Computed values

Compound & Space group & Case & Functional & Result & experiment \\
\hline
MgIn2GeN4 & I-42m & on the lattice of MgIn2SnN4 & PET-OMat-S (machine-learned potential) & lowest optical phonon at the zone centre (negative if imaginary) 127.6 cm⁻¹ & - \\
cubic HgTe & F$\bar{4}$3m, No. 216 & -1.2% biaxial strain parallel to (001) & PBEsol & lowest optical phonon at the zone centre (negative if imaginary) 110.5 cm⁻¹; mean lattice thermal conductivity at 300 K 2.176 W/(m K); lattice thermal conductivity across the c axis at 300 K 2.140 W/(m K); lattice thermal conductivity along the c axis at 300 K 2.248 W/(m K); mean lattice thermal conductivity at 300 K with a single isotope of each element 2.187 W/(m K) & unstrained HgTe (F-43m): thermal conductivity = 0.02 W/(cm K), thermal conductivity = 2.5 W/(m K) (300 K) \\
stannite Ag$_{2}$ZnSnS$_{4}$ & - & +0.5% biaxial strain parallel to (001) & BEEF-vdW & lowest optical phonon at the zone centre (negative if imaginary) 42.72 cm⁻¹ & - \\
Mo$_{2}$W$_{2}$Se$_{7}$S & Cm, No. 8 & uniaxial [001] strain of -0.5% & rVV10 & lowest optical phonon at the zone centre (negative if imaginary) 22.92 cm⁻¹ & - \\
TaRuCo & P6$_{3}$/mmc, No. 194 & uniaxial [0001] strain of -1.5% & HSE06 & lowest optical phonon at the zone centre (negative if imaginary) 95.16 cm⁻¹ & - \\
Zn$_{3}$CdBi$_{2}$P$_{2}$N$_{8}$ & P1, No. 1 & lattice fixed to that of Zn$_{3}$CdIn$_{2}$P$_{2}$N$_{8}$ & r²SCAN & lowest optical phonon at the zone centre (negative if imaginary) 48.72 cm⁻¹ & - \\
Li$_{2}$TeIBr$_{5}$ & Cm, No. 8 & - & optB88-vdW & lowest optical phonon at the zone centre (negative if imaginary) 59.09 cm⁻¹ & - \\
Mg$_{3}$PtPd$_{2}$ & P4/mmm, No. 123 & - & PBEsol & lowest optical phonon at the zone centre (negative if imaginary) 79.27 cm⁻¹; resistivity from phonons at 300 K (in the basal plane) 3.378 μΩ cm; resistivity from phonons at 300 K (along c) 2.366 μΩ cm; electron-phonon coupling constant λ 0.118; electrons' mean free path at 300 K 44.99 nm & - \\
SiGe & Fmmm & at 3 GPa & PBEsol & lowest optical phonon at the zone centre (negative if imaginary) 93.92 cm⁻¹ & - \\
MgNi & P4/mmm, No. 123 & - & r²SCAN & lowest optical phonon at the zone centre (negative if imaginary) 281.6 cm⁻¹ & - \\
Zn$_{2}$SiGeSe$_{6}$ & R3, No. 146 & uniaxial [0001] strain of -1.5% & rVV10 & lowest optical phonon at the zone centre (negative if imaginary) 59.94 cm⁻¹ & - \\
WN$_{2}$ & Fd$\bar{3}$m, No. 227 & +2.4% biaxial strain parallel to (001) & PBEsol & lowest optical phonon at the zone centre (negative if imaginary) 105.6 cm⁻¹; mean lattice thermal conductivity at 300 K 6.799 W/(m K); lattice thermal conductivity across the c axis at 300 K 7.162 W/(m K); lattice thermal conductivity along the c axis at 300 K 6.072 W/(m K); mean lattice thermal conductivity at 300 K with a single isotope of each element 6.812 W/(m K) & - \\